Calculated properties

K2ScSbTe2S2 (P2/m) by optB86b-vdW -> volume per atom 29.4 Å^3/atom
tetragonal CuNiTi<sub>4</sub> (P4/mmm) by r²SCAN+rVV10 -> volume per atom 14.7 Å^3/atom
monoclinic BiScSe<sub>3</sub> (P2<sub>1</sub>/m) by r²SCAN -> volume per atom 28.2 Å^3/atom
Ti3W (Pm-3n) by TM -> volume per atom 16.5 Å^3/atom
tetragonal B<sub>2</sub>FeRhSr (I-4m2) by HSE (remark: doubtful: a missing or small moment may come from starting with too little spin, or none) -> volume per atom 15.3 Å^3/atom
CaC2 (P42/mnm) by BEEF-vdW -> volume per atom 17.6 Å^3/atom; vs lab value: CaC2 (P-1): volume = 16.32 Å³/atom (diffraction)
Hg4S3Se (Pmn21) by r²SCAN+D4 -> volume per atom 26.6 Å^3/atom
InCl3 (C2/m) by optB88-vdW -> volume per atom 25.9 Å^3/atom
hexagonal N<sub>2</sub>TeZr<sub>2</sub> (P6<sub>3</sub>/mmc), at 10 GPa by SevenNet-0 (machine-learned potential) -> volume per atom 15.9 Å^3/atom
hexagonal AgAsSr (P6<sub>3</sub>/mmc) by GGA-PBEsol -> volume per atom 24.1 Å^3/atom; vs lab value: volume = 24.55 Å³/atom (diffraction)
orthorhombic Ta<sub>3</sub>W (Immm) by GGA-PBEsol -> volume per atom 17.1 Å^3/atom
YPt2Cu (P4/mmm) by DFT-LDA -> volume per atom 15.8 Å^3/atom